[BEEF-vdW] Hf₄Co₂Cd₅ (P2/m): ΔEf = -0.14 eV/atom
[HSE06+D3] BiSb₁₅Br₄₈ (Cm): ΔEf = -0.63 eV/atom
[HSE06] Ba₇FeNb₄V₄O₂₄ (C2): ΔEf = -2.88 eV/atom
[r²SCAN0] MnGa7Rh8F48 (P-1): ΔEf = -2.52 eV/atom
[HSE06] Li₂Ti₄O₉ (P3̄c1): ΔEf = -3.02 eV/atom
[r2SCAN] MoZnAl2 (I4/mmm): ΔEf = -0.30 eV/atom
[r2SCAN] Lu₇Nb₈AlC₁₆ (P1̄), spin polarisation off: ΔEf = -0.59 eV/atom
[r2SCAN] PdZn₇Ge₈As₁₂P₄ (P1): ΔEf = -0.21 eV/atom
[r²SCANh] Mg₄₀Zn₇GeN₃₂ (Imm2): ΔEf = -0.67 eV/atom
[r2SCAN] V3Ni12Al (P-6m2): ΔEf = -0.27 eV/atom
[r²SCAN+rVV10] RbSrNb₂O₆ (P4/mmm): ΔEf = -3.01 eV/atom
[r2SCAN] LaScIr (P4/nmm): ΔEf = -0.77 eV/atom
[r2SCAN] Cr5Te4Se4 (C2/m): ΔEf = -0.61 eV/atom
[r2SCAN] ThRu₂B₂ (Fddd): ΔEf = -0.64 eV/atom
[r²SCANh] Ba₇RhTa₁₆O₄₈ (P3̄1m): ΔEf = -3.15 eV/atom
[PBE0] K₈Li₈Pb₇AlF₄₈ (C2): ΔEf = -2.56 eV/atom
[r²SCAN+rVV10] Na₁₅Ba₁₂PdAs₁₆ (Cm): ΔEf = -0.96 eV/atom
[r2SCAN] Sc₂Co₂₁B₆ (Fm3̄m): ΔEf = -0.19 eV/atom
[HSE06] hexagonal BaTiO₃ (P6₃/mmc): ΔEf = -3.22 eV/atom; vs measured: BaTiO3 (P4mm): formation enthalpy = -1659.8 kJ/mol, or -3.4405 eV/atom (298 K)
[r²SCAN+rVV10] Ba3OsN3 (P63/m): ΔEf = -0.75 eV/atom
[r2SCAN] HfNb₂C₂ (R3̄m): ΔEf = -0.78 eV/atom
[r2SCAN] SmAuAs₂ (Pnma): ΔEf = -0.87 eV/atom
[r²SCAN+U] Ni₂NbBO₆ (Pnma): ΔEf = -2.25 eV/atom
[r2SCAN] LiCu2O2 (Pnma): ΔEf = -1.10 eV/atom; vs measured: formation enthalpy = -555.8 kJ/mol (powder, 298 K, HCl solution calorimetry at room temperature)
[r2SCAN] Sc₂Rh₅P₂ (P4/mmm): ΔEf = -1.04 eV/atom
[r2SCAN] NiAsO₄ (I4₁md): ΔEf = -1.18 eV/atom
[r2SCAN] HfW (Cmmm): ΔEf = 0.22 eV/atom
[r2SCAN] Li₂Ta₃N₅ (C2/m): ΔEf = -1.30 eV/atom
[vdW-DF3-opt2] YAlC (Cmcm): ΔEf = -0.50 eV/atom
[r²SCAN+U] NiAlW₂O₈ (P1): ΔEf = -2.26 eV/atom
[r2SCAN] Ag8Cd16AuAl7O32 (C2): ΔEf = -1.47 eV/atom
[r2SCAN] BaRhF₅ (C2/c): ΔEf = -2.79 eV/atom